Simulation summary

- Mn3Fe [Pmmm]: DFT (r2SCAN) E_form 0.04 eV/atom
- Li2B [R3m]: r2SCAN+rVV10, from the optical spectrum plasma frequency of the conduction electrons 5.19 eV
- Li6Ni3In5GaO15 [C2/c]: hybrid DFT (HSE06) calculated Eg 3.39 eV
- Ca2GaAlO5 [Ima2], (110) surface: DFT (r2SCAN) specific surface energy 1.48 J m-2
- CsGaS2-mC16 [C2/c]: r2SCAN+rVV10 K0 19 GPa
- Cs5Na4Bi [P4/m]: r2SCAN+rVV10 (remark: the magnetic order is undecided) largest atom-resolved magnetic moment 0.09 μB, μ0M 0.04 T, abs((N_↑ − N_↓)/(N_↑ + N_↓)) at EF 56 %
- Rb7NbBi2Sb2 [Imma]: hybrid DFT (HSE06) calculated Eg 0.91 eV
- RbBiO3 [Pm-3m], (100) surface: DFT (r2SCAN) specific surface energy 0.65 J m-2
- Cs2K5GaAs2 [C2/m], wavelength: 555, thickness: 200: r2SCAN, from the optical spectrum plasma frequency of the conduction electrons 2.27 eV
- hcp Re: DFT (r2SCAN) D_calc 21.04 g/cm^3, decomposition energy (negative if stable) 0 meV atom⁻¹, atomisation energy per atom 7.54 eV/atom, density of states at the Fermi level 0.71 per eV per atom [measured: density = 21.04 g/cm³ (hexagonal, 293 K), cohesive energy = 774 kJ/mol (sublimation enthalpy to atoms)]
- TiSn6O8 [F-43m], (551) surface: DFT (r2SCAN) (remark: may be polar) specific surface energy 0.39 J m-2
- Bi2Sb [I4/mmm], (101) surface: r2SCAN+rVV10 electron work function 4.15 eV
- ordered Cs2Te1.5S1.5 [P21]: r2SCAN+rVV10 calculated smallest direct gap 1.22 eV
- CoAl5Te3O18 [P321], (02-21) surface, no spin: DFT (r2SCAN) (remark: may be polar) specific surface energy 1.73 J m-2
- W3Si2O13 [P-1]: r2SCAN+U E_form -2.47 eV/atom
- Y2AsTe [R-3m]: r2SCAN+rVV10 calculated Eg 0.00 eV
- YCo3O6 [Cmcm], temperature: 300: hybrid DFT (HSE06) phonon thermal conductivity in the direction of highest conductivity at 300 K from HSE06 Boltzmann transport calculations 55.63 W m-1 K-1, average isotopically pure lattice thermal conductivity at 300 K (BTE, HSE06) 41.09 W m-1 K-1, four-phonon scattering fraction for heat-carrying phonons at 300 K (BTE, HSE06) 2.7 %, mean free path above which phonons carry half of the heat at 300 K (Boltzmann transport, HSE06) 54.3 nm, lattice thermal conductivity κa at 300 K (Boltzmann transport, HSE06 hybrid functional) 48.08 W m-1 K-1, κL along b at 300 K (BTE, HSE06) 55.63 W m-1 K-1
- Ti3Nb3Sb2 [R32]: r2SCAN+rVV10 D_calc 7.75 g/cm^3, decomposition energy (negative if stable) 4 meV atom⁻¹, atomisation energy per atom 5.50 eV/atom, density of states at the Fermi level 1.15 per eV per atom
- SrAl2GeO6 [P21/c]: G0W0 from r2SCAN (with r2SCAN's spin-orbit coupling added) calculated G0W0+SOC direct band gap 6.83 eV, calculated energy of the minimum direct gap above Eg in G₀W₀ with SO coupling 0.00 eV
- AgBi5S8 [C2/m]: DFT (r2SCAN) volume 25.6 Å^3/atom
- LiBeSc2Ti4N7 [R3m]: isotropic Eliashberg theory in r2SCAN isotropic Migdal–Eliashberg critical temperature 10.1 K
- Pr2FeAlN4 [P21/m]: DFT (r2SCAN) volume 13.5 Å^3/atom
- Ga2Te5 [Pnnm], (100) surface: r2SCAN+rVV10 specific surface energy 0.41 J m-2
- GdYH2O2 [P-4m2], (112) surface: DFT (r2SCAN) specific surface energy 1.08 J m-2
- chalcopyrite CuGaS2, bands: hse06, direction: fastest, kelvin: 300, field: 100, length: 50: ensemble Monte Carlo (on r2SCAN's valleys corrected by HSE06) transient electron drift velocity averaged over the initial 50 nm at 100 kV/cm 2.68 10⁷ cm/s, μe along the field (Monte Carlo) 1100 cm²/Vs
- Al2Si2O7 [P21/c]: DFT (r2SCAN) maximum directional lattice thermal conductivity at 300 K from the Boltzmann transport equation with r2SCAN 21.49 W m-1 K-1
- CdCN2 [R-3m]: r2SCAN+D4 volume 13.0 Å^3/atom [measured: volume = 13.10 Å³/atom (diffraction)]
- Cs2ZnTiO4 [P21]: r2SCAN, static, by perturbation theory largest zero-frequency second-harmonic coefficient d for co-polarized fields 5.74 pm/V, static powder d_eff 4.18 pm/V
- (CF4)(NOF3) [R3m]: r2SCAN+rVV10 volume 13.5 Å^3/atom
- ordered LiIn0.75Al0.25Ge [P-43m]: G0W0 from r2SCAN (with r2SCAN's spin-orbit coupling added) calculated G0W0+SOC direct band gap 0.64 eV, calculated energy of the minimum direct gap above Eg in G₀W₀ with SO coupling 0.02 eV
- Rb2K2CuCdSnAs [Pmma]: DFT (r2SCAN) volume 35.4 Å^3/atom
- cinnabar-type HgSe, temperature: 300: r2SCAN+rVV10 κL,c(300 K) from DFT (r2SCAN) + phonon BTE 0.83 W m-1 K-1 [measured: HgSe (F-43m): thermal conductivity = 0.01 W/(cm K) (300 K, lattice part)]